Calculated properties

[TPSSh] AgGaS2 (space group I-42d), on the lattice of AgInS2: computed band gap = 1.56 eV; vs expt.: unstrained AgGaS2 (chalcopyrite, I-42d): band gap 2.75 eV
[PBEsol] PdPt3Ag2S6 (space group C2/m): computed band gap = 0.16 eV
[rev-vdW-DF2] Al3Pt4La (space group R-3m), +0.75% biaxial strain in the (11-20) plane: computed band gap = 0.00 eV
[HSE06+D3(BJ)] V3S2 (space group I4/mmm), at 3 GPa: computed band gap = 0.00 eV
[PBEsol] Pt4PdLa (space group Cmmm): computed band gap = 0.00 eV
[GLLB-SC] zincblende BP, -3% biaxial strain in the (110) plane: computed band gap = 1.06 eV; vs expt.: unstrained BP (F-43m): band gap 2.0 eV (298 K)
[HSE06] SnHfO4 (space group P-421m): computed band gap = 4.41 eV
[r²SCAN+D3(BJ)-ATM+SOC] Pd2La2GeAs (space group P-6m2), at 2 GPa: computed band gap = 0.00 eV
[HSE06] HfWAu8 (space group Cmmm): computed band gap = 0.00 eV
[r2SCAN] Cu3TaTi2 (space group P2/m), on the lattice of Ti2TaAl3: computed band gap = 0.00 eV
[HSE06+D3(BJ)] orthorhombic CuGeO3 (space group Pmma) (remark: not the ground state): computed band gap = 3.41 eV; vs expt.: optical gap 3.5 eV (roughly, at an unstated temperature, from the absorption edge)
[r²SCANh] Ga3SbAs2 (space group I-4m2): computed band gap = 0.93 eV
[r²SCAN+D3(BJ)] CuBa2O2F2 (space group I4/mmm), +3.6% shear strain between [110] and [001]: computed band gap = 0.00 eV
[DD-RSH-CAM] Zn5CdSe2Te4 (space group P3m1): computed band gap = 1.97 eV
[HSE06] MgCa3O (space group Pm-3m): computed band gap = 0.00 eV
[HSE06] HgZn3S2Se2 (space group R3m): computed band gap = 1.71 eV
[HSE06] TiSiO4 (space group Cmmm), on the lattice of SnSiO4: computed band gap = 2.56 eV
[HISS] Ni2Pt2Fe (space group C2/m): computed band gap = 0.00 eV
[HSE06] RuB (space group P63/mmc): computed band gap = 0.00 eV
[r2SCAN] Ge3P4 (space group P63/m): computed band gap = 0.00 eV
[HSE06] AlCuYCa (space group F-43m): computed band gap = 0.00 eV
[GLLB-SC] Rb2PtSe2 (space group Immm): computed band gap = 2.05 eV
[r²SCAN+D3(BJ)] AlGaHgS3Se (space group P1): computed band gap = 2.01 eV
[WC] InRh4ZrMg2 (space group P4/mmm): computed band gap = 0.00 eV
[HSE06] Y3LuB4 (space group Cm): computed band gap = 0.00 eV
[HSE06] Cu4Li3NaS4 (space group C2/m): computed band gap = 1.75 eV
[optB88-vdW] Ni2Ir (space group P-6m2): computed band gap = 0.00 eV
[HSE06] delafossite CuLaO2 (space group R-3m), +2.4% biaxial strain in the (0001) plane: computed band gap = 3.73 eV
[PBE0-1/3] Sb2Te5 (space group Fdd2): computed band gap = 2.00 eV
[WC] K2Mg2AsSb (space group P4mm): computed band gap = 1.06 eV
[HSE06] AlAgPdHf (space group F-43m): computed band gap = 0.00 eV
[GW (G0W0 from r²SCAN)] Al2In2P3Sb (space group R3m): computed band gap = 1.34 eV